Simulation summary

Formula, Symmetry, Case, expt., Theory, Result
Mo2Te3S, Cm, -, -, r2SCAN+rVV10, a-axis length 28.58 angstrom; lattice parameter b 3.444 angstrom; c-axis lattice parameter 5.953 angstrom; D_calc 7.014 g/cc; mean nearest-neighbor separation 2.563 angstrom; conventional unit cell angle β 101.3 deg
Ni2Cu3, R-3m, "Pt substituting for Ni, 7.14% Pt", -, DFT (PBEsol), a-axis length 2.493 angstrom; c-axis lattice parameter 30.68 angstrom; mean dopant–neighbour distance over the 12 closest atoms 2.538 angstrom; relative variation of the volume per atom 1.440 %
rocksalt yttrium(III) phosphide, -, -, "a = 5.661 Å (X-ray diffraction), density 4.388 g/cm³ (X-ray)", DFT (PBE), a-axis length 5.666 angstrom; D_calc 4.377 g/cc; mean nearest-neighbor separation 2.833 angstrom; average bond length from P to its 6 closest atoms 2.833 angstrom
MnNi3O4 (manganese nickel oxide), P2/m, "aluminum substituting for manganese (Al_Mn), 1 in 4", -, DFT (PBEsol), a-axis length 2.970 angstrom; lattice parameter b 5.852 angstrom; c-axis lattice parameter 4.150 angstrom; mean dopant–neighbour distance over the 6 closest atoms 1.931 angstrom; relative variation of the volume per atom -0.760 %
GaAl5As6 (gallium aluminum arsenide), P3m1, "indium substituting for gallium (In_Ga), 1 in 4", -, DFT (PBEsol), a-axis length 4.023 angstrom; c-axis lattice parameter 19.83 angstrom; mean dopant–neighbour distance over the 4 closest atoms 2.583 angstrom; relative variation of the volume per atom 0.827 %
Ta2AgAl5, P4/mmm, "Pb substituting for Ag, 1 in 4", -, r2SCAN meta-GGA, a-axis length 3.908 angstrom; c-axis lattice parameter 8.604 angstrom; mean dopant–neighbour distance over the 12 closest atoms 2.901 angstrom; relative variation of the volume per atom 1.098 %
TiCrN2 (titanium chromium nitride), P4/mmm, "iron substituting for chromium (Fe_Cr), 1 in 8", -, r2SCAN meta-GGA, a-axis length 2.978 angstrom; c-axis lattice parameter 4.184 angstrom; mean dopant–neighbour distance over the 6 closest atoms 2.149 angstrom; relative variation of the volume per atom 0.029 %
orthorhombic dicalcium silicide, Pnma, -, "a = 7.691, b = 4.817, c = 9.048 Å (powder, diffraction, on the paper's own axes)", r2SCAN meta-GGA, a-axis length 7.618 angstrom; lattice parameter b 4.818 angstrom; c-axis lattice parameter 9.005 angstrom
Sc5AlN6 (scandium aluminum nitride), P2/m, "oxygen substituting for nitrogen (O_N) (site 3 of 4), 1 in 12", -, r2SCAN meta-GGA, a-axis length 5.460 angstrom; lattice parameter b 3.124 angstrom; c-axis lattice parameter 7.692 angstrom; mean dopant–neighbour distance over the 6 closest atoms 2.264 angstrom; relative variation of the volume per atom -0.286 %
ordered ZnS0.5Se0.5, P3m1, -, -, DFT (PBEsol), a-axis length 3.885 angstrom; c-axis lattice parameter 25.46 angstrom
intermetallic PtCuSn2, P-3m1, -, -, DFT-LDA, a-axis length 4.094 angstrom; c-axis lattice parameter 5.176 angstrom; D_calc 10.96 g/cc; mean nearest-neighbor separation 2.636 angstrom; minimum interatomic distance 2.588 angstrom
Si2CGe, P3m1, "B substituting for C (site 2 of 2), 12.5% B", -, r2SCAN meta-GGA, a-axis length 3.467 angstrom; c-axis lattice parameter 11.79 angstrom; mean dopant–neighbour distance over the 4 closest atoms 2.055 angstrom; relative variation of the volume per atom 0.571 %
TiSnS3Se, P3m1, under +1.6% of biaxial strain in the (0001) plane, -, PBE+D3(BJ), a-axis length 3.615 angstrom; c-axis lattice parameter 11.43 angstrom
Sc4Ir7Si6, Im-3m, -, -, r2SCAN meta-GGA, a-axis length 8.024 angstrom
TaSi4C5, R3m, "arsenic substituting for carbon (As_C) (site 3 of 5), 1 in 20", -, DFT (PBEsol), a-axis length 3.164 angstrom; c-axis lattice parameter 39.61 angstrom; mean dopant–neighbour distance over the 4 closest atoms 2.224 angstrom; relative variation of the volume per atom 3.378 %
Hf3Si3N8, R3, "sulfur substituting for nitrogen (S_N) (next to 3 Si), 1 in 16", -, DFT (PBEsol), a-axis length 9.515 angstrom; c-axis lattice parameter 6.570 angstrom; mean dopant–neighbour distance over the 3 closest atoms 2.249 angstrom; relative variation of the volume per atom 6.957 %
W2Mo, Cmme, -, -, DFT-LDA, a-axis length 3.135 angstrom; lattice parameter b 4.442 angstrom; c-axis lattice parameter 13.26 angstrom; D_calc 16.68 g/cc; mean nearest-neighbor separation 2.705 angstrom; minimum interatomic distance 2.692 angstrom
intermetallic Ag11CuSn4, Fmm2, -, -, r2SCAN meta-GGA, a-axis length 9.550 angstrom; lattice parameter b 11.89 angstrom; c-axis lattice parameter 10.40 angstrom
TiTaAlC, P-3m1, "Mo substituting for Ti, 1 in 8", -, r2SCAN meta-GGA, a-axis length 3.062 angstrom; c-axis lattice parameter 13.79 angstrom; mean dopant–neighbour distance over the 3 closest atoms 2.116 angstrom; relative variation of the volume per atom -0.667 %
ordered W0.5Mo0.5N, P-3m1, "vanadium substituting for tungsten, 1 in 9", -, DFT (PBEsol), a-axis length 2.823 angstrom; c-axis lattice parameter 5.668 angstrom; mean dopant–neighbour distance over the 6 closest atoms 2.122 angstrom; relative variation of the volume per atom -0.765 %
CdHg2Zn2Te5, Cm, -, -, DFT-LDA, a-axis length 14.61 angstrom; lattice parameter b 4.414 angstrom; c-axis lattice parameter 10.84 angstrom; D_calc 6.981 g/cc; mean nearest-neighbor separation 2.670 angstrom; conventional unit cell angle β 119.2 deg
Ag5Pb2O6 (silver lead oxide), P-31m, "sodium substituting for silver (Na_Ag) (3-fold site), 1 in 10", -, DFT (PBEsol), a-axis length 5.947 angstrom; c-axis lattice parameter 6.405 angstrom; mean dopant–neighbour distance over the 3 closest atoms 2.270 angstrom; relative variation of the volume per atom 0.749 %
ZrSe2 (zirconium(IV) selenide), -, two-dimensional crystal, -, DFT (PBE), a-axis length 3.802 angstrom; mean nearest-neighbor separation 2.706 angstrom; thickness between the outermost atoms 3.164 angstrom; average bond length from Se to its 3 closest atoms 2.706 angstrom
NiCuZn2, Pmmm, under -2.4% of biaxial strain in the (010) plane ({001} on the underlying tetragonal axes), -, DFT (PBE), a-axis length 2.633 angstrom; lattice parameter b 3.558 angstrom; c-axis lattice parameter 5.303 angstrom
ordered Ga0.5Al0.5N, Cm, "oxygen substituting for nitrogen (O_N) (site 4 of 6), 1 in 18", -, DFT (PBE), a-axis length 11.74 angstrom; lattice parameter b 3.178 angstrom; c-axis lattice parameter 7.556 angstrom; mean dopant–neighbour distance over the 4 closest atoms 2.015 angstrom; relative variation of the volume per atom 1.250 %
WMoS4, Pmmn, -, -, PBE+D3(BJ), a-axis length 3.152 angstrom; lattice parameter b 12.10 angstrom; c-axis lattice parameter 5.459 angstrom; D_calc 6.510 g/cc; mean nearest-neighbor separation 2.402 angstrom; average bond length from W to its 6 closest atoms 2.403 angstrom
Ga6P3As2Sb, P3m1, "sulfur substituting for arsenic (S_As) (site 1 of 2), 1 in 6", -, DFT (PBE), a-axis length 4.037 angstrom; c-axis lattice parameter 19.82 angstrom; mean dopant–neighbour distance over the 4 closest atoms 2.506 angstrom; relative variation of the volume per atom 0.046 %
MoSeTe, P-3m1, "phosphorus substituting for tellurium (P_Te), under +1.2% of biaxial strain in the (0001) plane (on the ordered crystal's own axes), 1 in 8", -, rev-vdW-DF2, a-axis length 3.459 angstrom; c-axis lattice parameter 13.19 angstrom; mean dopant–neighbour distance over the 3 closest atoms 2.429 angstrom; relative variation of the volume per atom -2.133 %
Pb2SnS3 (lead tin sulfide), P21/m, "copper substituting for lead (Cu_Pb) (site 2 of 2), 1 in 8", -, DFT (PBE), a-axis length 7.299 angstrom; lattice parameter b 4.137 angstrom; c-axis lattice parameter 10.28 angstrom; mean dopant–neighbour distance over the 6 closest atoms 2.791 angstrom; relative variation of the volume per atom -2.157 %
SnSi6Ge7, C2, "boron substituting for silicon (B_Si) (site 3 of 3), 8.33% B", -, DFT (PBEsol), a-axis length 12.39 angstrom; lattice parameter b 5.554 angstrom; c-axis lattice parameter 8.803 angstrom; mean dopant–neighbour distance over the 4 closest atoms 2.122 angstrom; relative variation of the volume per atom -3.117 %
WTiO4 (tungsten titanium oxide), I-4m2, -, -, DFT (PBE), a-axis length 3.932 angstrom; c-axis lattice parameter 8.708 angstrom; D_calc 7.294 g/cc; mean nearest-neighbor separation 1.968 angstrom; minimum interatomic distance 1.967 angstrom
ZnGePAs, R3m, -, -, DFT (PBEsol), a-axis length 3.919 angstrom; c-axis lattice parameter 19.11 angstrom; D_calc 4.780 g/cc; mean nearest-neighbor separation 2.347 angstrom; minimum interatomic distance 2.286 angstrom